DFT results

DFT (r2SCAN) run on cadmium germanium diphosphide chalcopyrite, -1% [001] uniaxial strain finished: lowest q = 0 optical phonon frequency ν_opt (minus sign if imaginary) = 64.44 cm⁻¹
DFT-PBEsol run on Au1 Cd1 Cu1 Ge1 S3 Te1 [P1, no. 1], external pressure of 4 GPa finished: lowest q = 0 optical phonon frequency ν_opt (minus sign if imaginary) = 33.97 cm⁻¹
DFT (LDA) run on Cu1 Pt5 [P-62m, no. 189] finished: calculated bandgap = 0.00 eV
r²SCAN+SOC run on Al4 N1 Sb3 [I-42m, no. 121], +3% [110] uniaxial strain finished: strain energy = 6.538 meV/atom, stress along the uniaxial loading direction (positive for tension) = 2.977 GPa
DFT (r2SCAN) run on bcc copper (remark: doubtful) finished: E − E_fcc = 32.49 meV/atom
DFT-PBEsol run on Si11 Sn3 [R3m, no. 160] finished: calculated bandgap = 0.00 eV
DFT-PBEsol run on niobium trialuminide [P63/mmc, no. 194] finished: formation energy = -0.24 eV atom⁻¹; vs measured: NbAl3 (I4/mmm): formation enthalpy = -28.4 kcal/mol (298 K)
DFT-PBEsol run on Pb3As4 [P-43m] finished: Hill-averaged Poisson ratio = 0.297, speed of sound (longitudinal, polycrystalline) = 2.460 km/s, transverse sound velocity vt of the polycrystalline aggregate = 1.322 km/s, θD from the mean sound velocity = 143.7 K
TM run on K1 Mn1 Se2 [I-4m2, no. 119] finished: V/N = 25.5 Å³/atom
DFT (LDA) run on Al1 B1 N2 [Cm, no. 8], +1% (100) biaxial strain, out-of-plane dimension fixed finished: strain energy = 4.120 meV/atom, mean biaxial stress (tension positive) = 7.332 GPa
PBEsol+U run on Ag1 Cu1 Fr2 O4 [Amm2, no. 38] finished: Voigt–Reuss–Hill shear modulus = 10.67 GPa, Hill Young's modulus EH = 28.69 GPa, maximum phonon frequency at Γ (simulation cell) = 621.0 cm⁻¹, FrCuO2–FrAgO2 mixing energy (Cmcm endmembers as reference) = 7.723 meV/atom, Hill-averaged Poisson ratio = 0.344, speed of sound (longitudinal, polycrystalline) = 2.740 km/s
MEAM (force field) run on Co8 Pd1 [I4/mmm, no. 139], +1% equibiaxial strain in (001) (remark: without LO-TO splitting) finished: highest-frequency Γ mode without LO–TO splitting = 298 cm⁻¹
rev-vdW-DF2 run on Al2 Mg1 Se4 [R-3m, no. 166], cell parameters taken from MgAl2S4 finished: calculated minimum direct energy gap = 1.699 eV
DFT (r2SCAN) run on Pb4GeSn3 [Cmm2] finished: calculated density = 7.079 g/cc, average nearest-neighbor distance ⟨dNN⟩ = 2.806 Å, lattice parameter a = 9.320 Å, unit-cell parameter b = 9.419 Å, c = 6.721 Å, average of the 4 shortest interatomic distances from the Pb site = 2.929 Å
DFT (r2SCAN) run on Zn4S3Te [R3m] finished: V/N = 21.7 Å³/atom
DFT-PBEsol run on O1 Sc6 Sn2 [Fm-3m, no. 225] finished: V/N = 19.3 Å³/atom
DFT (r2SCAN) run on KNbSe2 [P63/mmc], on the lattice of KNbS2 finished: calculated minimum direct energy gap = 1.571 eV
DFT (r2SCAN) run on cadmium metastannate [P21/m, no. 11] finished: mean electronic dielectric constant ε∞ = 3.998, directionally averaged long-wavelength refractive index = 2.000
DFT (r2SCAN) run on O2 Sn1 V1 [R-3m, no. 166] finished: near-Fermi-level density of states (DOS, window half-width ≈ 0.2 eV) = 0.318 states/eV per atom, average band velocity magnitude at EF = 4.630 10⁵ m/s, spin polarization ratio near the Fermi energy = 71.23 %, highest spin magnetic moment among all atomic sites = 1.660 μB
HISS run on GaAl3P3Sb [Amm2] finished: direction-averaged hole mass mh (harmonic mean) = 0.271 mₑ, Voigt–Reuss–Hill shear modulus = 49.57 GPa, Hill Young's modulus EH = 123.9 GPa, maximum phonon frequency at Γ (simulation cell) = 447.1 cm⁻¹, Hill-averaged Poisson ratio = 0.250, hardness (Vickers, empirical estimate) = 7.485 GPa
DFT-PBEsol run on ordered In0.5Ga0.5N [I-42d, no. 122], +0.5% equibiaxial strain in (001) finished: calculated bandgap = 0.40 eV; vs measured: In0.5Ga0.5N (alloy, wurtzite, P63mc): band gap = 1.75 eV (film, 295 K, optical absorption)
DFT-PBEsol run on LaAuS3 [P21/m] finished: transverse sound velocity vt of the polycrystalline aggregate = 1.510 km/s, θD from the mean sound velocity = 175.1 K
HLE17 run on Cd1 Cu2 Se2 Si1 Te2 [C2, no. 5] finished: calculated bandgap = 1.01 eV
DFT (r2SCAN) run on chromium gallium carbide [R3m, no. 160] (remark: without LO-TO splitting) finished: highest-frequency Γ mode without LO–TO splitting = 681 cm⁻¹
vdW-DF2 run on Be3 Te5 Zn2 [R3m, no. 160] (remark: doubtful: it includes the strain energy of another functional's geometry) finished: formation energy = -0.37 eV atom⁻¹
rev-vdW-DF2 run on 2H-stannic sulfide [P-3m1, no. 164], external pressure of 1.5 GPa (remark: without LO-TO splitting) finished: highest-frequency Γ mode without LO–TO splitting = 330 cm⁻¹; vs measured: SnS2 (P-3m1) at ambient pressure: highest zone-centre phonon = 339 cm⁻¹ (single crystal, room-temperature far-infrared reflectivity)
DFT-PBEsol run on ordered Mg0.25Cd0.5Zn0.25O [P3m1, no. 156] finished: formation energy = -1.49 eV atom⁻¹
SevenNet-l3i5 (machine-learned potential) run on Ca1 La2 O6 Zr1 [R3, no. 146] finished: Voigt–Reuss–Hill shear modulus = 49.95 GPa, Hill Young's modulus EH = 128.8 GPa, elastic stiffness c11 = 211.1 GPa, elastic stiffness c12 = 104.0 GPa, elastic stiffness c13 = 58.85 GPa, elastic stiffness c33 = 115.0 GPa
HSE06+D3(BJ) run on Bi2Te3-type indium sesquitelluride, +2.4% [0001] uniaxial strain, lateral dimensions fixed finished: calculated bandgap = 0.00 eV; vs measured: unstrained In2Te3 (α, F-43m): band gap = 1.1 eV (298 K)
SOGGA run on RaCaSe2 [R-3m] (remark: without LO-TO splitting) finished: highest-frequency Γ mode without LO–TO splitting = 201 cm⁻¹
PET-OMat-S (machine-learned potential) run on C2 La1 Ru1 [Amm2, no. 38] finished: K0 = 135 GPa
DFT (LDA) run on scheelite-type lead molybdenum oxide finished: formation energy = -1.96 eV atom⁻¹; vs measured: formation enthalpy = -1051.9 kJ/mol (wulfenite, 298.15 K)